Simulation summary

## Ba1 Sn3 in P63/mmc
PBE results
theoretical band gap Eg: 0.00 eV
measured: band gap 0 eV (metallic, no gap)